Calculated properties

formula  symmetry  system  measured  theory  remark  result
MgLa2SnO6  R-3  +2.4% uniaxial strain along [0001]  unstrained MgLa2SnO6 (P21/c): highest zone-centre phonon = 668.6 cm⁻¹ (powder, Raman)  optPBE-vdW  without LO-TO splitting  highest Γ-point phonon frequency 633 cm-1
Sn2PtSe6  P-31m  +0.75% biaxial strain in the (0001) plane  -  rVV10  -  volume per atom 25.9 A^3/atom
GaP (gallium phosphide)  #136  -  GaP (F-43m): band gap = 2.24 eV (p-type)  DD-PBE0  -  calculated band-gap energy 1.78 eV
V2NbSb  #40  -  -  LAK  -  electronic density of states near the Fermi level (within about 0.2 eV) 0.476 states/eV per atom
HfNbO4  #119  -  -  r2SCAN meta-GGA  -  E_f -3.16 eV per atom
CaF2 (calcium fluoride)  #136  -  CaF2 (fluorite, Fm-3m): highest zone-centre phonon = 320 cm⁻¹ (Raman spectroscopy)  DFT (PBEsol)  without LO-TO splitting  highest Γ-point phonon frequency 429 cm-1
Ba2IrH5  #107  -  -  r²SCAN+rVV10  -  electron effective mass m* 1.53 mₑ
Zr2Sn2PtS10  #164  -  -  DFT-LDA  doubtful: it includes the strain energy of another functional's geometry  E_f -0.98 eV per atom